Calculated properties

Task: estimate the DFT-r2SCAN result for LaSeO₃F (space group P2₁/m, monoclinic).
Answer: ΔH_f -2.54 eV atom⁻¹

Q: What does DFT-PBEsol give for the Pd-In-Hf compound Pd₂InHf (space group Cmmm, orthorhombic)?
A: The volume per atom is 17.7 Å³/atom.

Task: estimate the HSEsol result for the Au-Ag-Zn compound AuAg₂Zn (space group I4/mmm, tetragonal).
Answer: electronic density of states near the Fermi level (within about 0.2 eV) 0.236 states/eV per atom and avg. Fermi velocity v_F 14.81 10⁵ m/s

Task: estimate the AM05 result for SnPtGe (space group F-43m).
Answer: frequency of the lowest Γ-point optical mode (negative values denote imaginary frequencies) 140.0 cm⁻¹

Q: What does DFT-HSE06 give for the Lu-Cu-Ga compound LuCuGa (space group P6₃/mmc, hexagonal) (remark: without LO-TO splitting)?
A: The maximum zone-center phonon frequency (no LO-TO splitting) is 213 cm⁻¹.

Task: estimate the MS-B86bl result for the Ni-Cu compound NiCu₃ (space group Pmmm, orthorhombic).
Answer: volume per atom 11.1 Å³/atom

Task: estimate the DFT-PBEsol result for the Ir-Pt-Sn compound IrPt₂Sn (space group P4/mmm, tetragonal).
Answer: C13 188.7 GPa, C33 365.7 GPa, C44 112.2 GPa, Poisson's ratio (Voigt–Reuss–Hill average) 0.322, v_L (polycrystal) 4.565 km s⁻¹ and aggregate shear-wave velocity V_S 2.338 km s⁻¹

Task: estimate the DFT-PBEsol result for ordered In₀.₈Ga₀.₂Sb (space group Imm2, orthorhombic) (remark: without LO-TO splitting).
Answer: maximum zone-center phonon frequency (no LO-TO splitting) 201 cm⁻¹

Task: estimate the DFT-HSE06 result for the Ag-Al compound Ag₂Al (space group Cm, monoclinic).
Answer: electronic density of states near the Fermi level (within about 0.2 eV) 0.223 states/eV per atom

Task: estimate the DFT-r2SCAN result for ZrSi2-type HfGe₂.
Answer: cell parameter a 3.786 Å, unit-cell parameter b 15.04 Å, lattice constant c 3.752 Å, density 10.07 g cm⁻³ and ⟨d_NN⟩ 2.669 Å
When HfGe2 (Cmcm) is measured, a = 3.815, b = 15.004, c = 3.78 Å (diffraction, on the paper's own axes).

Task: estimate the DFT-PBEsol result for CdZn₃SeTe₃ (space group R3m, rhombohedral).
Answer: Θ_D (elastic) 211.8 K

Q: What does DFT-HSE06 give for the Hf-Ti-In compound Hf₃TiIn (space group Imm2, orthorhombic) (+1% [100] uniaxial strain)?
A: The volume per atom is 21.4 Å³/atom.